Simulation summary

rhombohedral double perovskite Ba<sub>2</sub>BiTaO<sub>6</sub>, at 20 GPa / PET-MAD-S 1.6 (machine-learned potential) / average volume per atom: 14 Å³ per atom
TaTi<sub>5</sub>Rh<sub>2</sub> (P-4m2) / MACE-MPA-0 (machine-learned potential) / elastic stiffness coefficient c<sub>44</sub>: 30.05 GPa / ν<sub>VRH</sub>: 0.428 / polycrystalline longitudinal elastic wave velocity v<sub>l</sub>: 4.639 km s⁻¹ / transverse elastic wave velocity in the polycrystal: 1.645 km s⁻¹ / elastic-constant Debye temperature T<sub>D</sub>: 221.8 K
Al<sub>2</sub>SiO<sub>5</sub> (Cmcm) / DFT (PBEsol) (remark: without LO-TO splitting) / highest optical phonon frequency at Γ: 980 cm-1
Ti<sub>6</sub>PdSb<sub>2</sub> (P-62m) / LAK / average volume per atom: 19 Å³ per atom
hcp Ag (P63/mmc), -1% biaxial strain in the (11-20) plane / HSEsol / calculated energy band gap: 0.0 eV [lab value: unstrained Ag (Fm-3m): band gap = 0 eV (a metal, no gap)]
GeSiC2 (P-6m2), at 1.5 GPa / PBEsol on HSE06 bands + spin-orbit coupling / electron mobility averaged over all directions at room temperature: 187.8 cm² V⁻¹ s⁻¹ / in-plane (basal) electron mobility at room temperature: 250.8 cm² V⁻¹ s⁻¹ / electron mobility (∥ c, 300 K): 61.85 cm² V⁻¹ s⁻¹ / hole mobility at room temperature averaged over x, y and z: 61.47 cm² V⁻¹ s⁻¹ / μ<sub>h</sub> in the basal plane at room temperature: 82.63 cm² V⁻¹ s⁻¹ / hole mobility parallel to c at room temperature: 19.15 cm² V⁻¹ s⁻¹
Mo<sub>2</sub>RhPt (Pmmm) / DFT (PBEsol) / electronic density of states near the Fermi level (within about 0.2 eV): 0.726 states/eV per atom / mean Fermi speed: 4.320 10⁵ m/s / modulus of rigidity (Hill average): 165.2 GPa / E<sub>VRH</sub>: 418.9 GPa / ν<sub>VRH</sub>: 0.268 / polycrystalline longitudinal elastic wave velocity v<sub>l</sub>: 6.113 km s⁻¹
Sc2S2Se (R-3m) / rVV10 / hole conductivity effective mass (directional harmonic mean): 0.386 mₑ / modulus of rigidity (Hill average): 20.30 GPa / E<sub>VRH</sub>: 52.11 GPa / elastic stiffness coefficient c<sub>11</sub>: 109.9 GPa / elastic stiffness coefficient c<sub>12</sub>: 31.60 GPa
La2NbAsO8 (I-4m2) / DFT (r2SCAN) / frequency of the lowest Γ-point optical mode (negative values denote imaginary frequencies): 81.80 cm-1 / mean electronic dielectric constant ε<sub>∞</sub>: 3.564 / n<sub>∞</sub> (orientational average): 1.888 / birefringence (n<sub>e</sub> − n<sub>o</sub>): 0.150
ordered Sn<sub>0.5</sub>Ge<sub>0.5</sub>Pb<sub>2</sub> (P3m1) / DFT (r2SCAN) / average volume per atom: 37 Å³ per atom
Ag<sub>6</sub>In (C2/m) / rev-vdW-DF2 / calculated energy band gap: 0.0 eV
RuSn<sub>2</sub> (I4/mcm) / PBEsol+DMFT / long-time d-shell moment in the paramagnet (maximum over sites): 0.119 Bohr magnetons / largest instantaneous d-electron local moment: 1.457 Bohr magnetons / quasi-particle mass in units of the bare band mass: 1.134
rhombohedral LaAlO<sub>3</sub>, applied [1-100]–[11-20] shear of +2.25% / r2SCAN0 / calculated E<sub>g</sub>^dir: 6.246 eV [lab value: unstrained LaAlO3 (perovskite, R-3c): band gap = 5.6 eV]
Zr<sub>2</sub>AgIn (P4/mmm) / PET-MAD-S 1.6 (machine-learned potential) / average volume per atom: 21 Å³ per atom
CsYO<sub>2</sub> (R-3m) / SG4 / average volume per atom: 18 Å³ per atom
BiAsTe<sub>2</sub>S (P2/m) / r2SCAN+D3(BJ) / density: 6.540 g/cm3 / average nearest-neighbor distance: 2.780 Å / a-axis length: 7.166 Å / b-axis length: 4.075 Å / length of lattice vector c: 10.23 Å / lattice parameter β (conventional cell): 103.7 degrees
PdTeO<sub>3</sub> (P2<sub>1</sub>/m), under biaxial strain of +0.5% in the (001) plane / rVV10 / average volume per atom: 16 Å³ per atom
α-VIr (Cmmm), -1.2% axial strain in the [010] direction / hybrid DFT (HSE06) / frequency of the lowest Γ-point optical mode (negative values denote imaginary frequencies): 132.6 cm-1
GaB<sub>3</sub>PAs<sub>3</sub> (Cm) / hybrid DFT (HSE06) / avg. NN distance at the B site (4 neighbors): 2.086 Å
CdFe2SiP (I4mm) / DFT (PBEsol) / average volume per atom: 13 Å³ per atom
TiGeO<sub>4</sub> (I-4m2) / rigid-ion Morse (force field) / average volume per atom: 11 Å³ per atom
Sr<sub>4</sub>Ta<sub>2</sub>O<sub>9</sub> (P6<sub>3</sub>/m) / hybrid DFT (HSE06) / density: 6.036 g/cm3 / average nearest-neighbor distance: 2.094 Å / a-axis length: 5.882 Å / length of lattice vector c: 15.72 Å / mean radius of the first coordination shell around the strontium site: 2.521 Å
VRhSb (F-43m), at 7.5 GPa / DFT (PBEsol) (remark: without LO-TO splitting) / highest optical phonon frequency at Γ: 247 cm-1
La<sub>6</sub>N<sub>4</sub>TeS (C2/m) / HISS / calculated energy band gap: 0.0 eV